Task: estimate the GGA-PBEsol result for orthorhombic TiVSi4 in Amm2, no. 38 (biaxially strained by +1.2% in the (001) plane).
Answer: lattice parameter a 3.595 Å, lattice constant b 3.496 Å, unit-cell parameter c 12.89 Å, ρ 4.328 g/cm³, mean distance to the closest neighbouring atom 2.490 Å and shortest Ti–neighbor distance in the first coordination shell 2.567 Å

Task: estimate the PBE+D3(BJ) result for WMo2S6 in Cm (-1.5% biaxial strain in the (001) plane).
Answer: lattice parameter a 5.382 Å, lattice constant b 9.322 Å, unit-cell parameter c 6.307 Å, ρ 6.219 g/cm³, mean distance to the closest neighbouring atom 2.392 Å and shortest W–neighbor distance in the first coordination shell 2.392 Å

Experiment gives BaMnO3 (P63/mmc) at ambient pressure a = 5.7, c = 4.816 Å (295 K, powder X-ray diffraction). Experiment gives BaMnO3 (β, hexagonal, P63/mmc) at ambient pressure a density of 6.07 g/cm³ (pycnometry).
Task: estimate the GGA-PBEsol result for 2H-BaMnO3 in P63/mmc (at 1.5 GPa) (remark: not the ground state).
Answer: lattice parameter a 5.638 Å, unit-cell parameter c 4.834 Å, ρ 5.997 g/cm³, mean distance to the closest neighbouring atom 2.083 Å, shortest Ba–neighbor distance in the first coordination shell 2.824 Å and longest Ba bond length in the first coordination shell 3.008 Å

Task: estimate the rev-vdW-DF2 result for Ge4SSe3 in Pm.
Answer: lattice parameter a 4.352 Å, lattice constant b 3.844 Å, unit-cell parameter c 10.88 Å, ρ 5.103 g/cm³ and mean distance to the closest neighbouring atom 2.541 Å

In experiments on Cd2B2O5 (P-1), a = 3.449, b = 6.36, c = 9.95 Å (X-ray structure determination, on the paper's own axes).
Task: estimate the GGA-PBE result for triclinic cadmium pyroborate in P-1, no. 2.
Answer: lattice parameter a 3.525 Å, lattice constant b 6.467 Å, unit-cell parameter c 10.07 Å, ρ 4.915 g/cm³ and mean distance to the closest neighbouring atom 1.567 Å

Task: estimate the GGA-PBE result for monoclinic Ag3CuIn2Sn2 in Pm, no. 6 (biaxially strained by +0.8% in the (100) plane).
Answer: lattice parameter a 5.705 Å, lattice constant b 4.440 Å, unit-cell parameter c 6.803 Å, ρ 8.233 g/cm³, mean distance to the closest neighbouring atom 2.811 Å and shortest Sn–neighbor distance in the first coordination shell 2.769 Å

Q: What does GGA-PBEsol give for monoclinic SnZnGe2N4 in Cm, no. 8?
A: The lattice parameter a is 8.969 Å, the lattice constant b is 5.595 Å, the unit-cell parameter c is 5.123 Å, the ρ is 5.999 g/cm³, the mean distance to the closest neighbouring atom is 1.899 Å and the β (conventional cell) is 123.9 °.

Q: What does rev-vdW-DF2 give for orthorhombic ordered InCl0.5I0.5 in Amm2, no. 38 (+1.5% [010] uniaxial strain)?
A: The lattice parameter a is 4.644 Å, the lattice constant b is 4.748 Å, the unit-cell parameter c is 12.28 Å, the ρ is 4.810 g/cm³, the mean distance to the closest neighbouring atom is 3.012 Å and the shortest I–neighbor distance in the first coordination shell is 3.198 Å.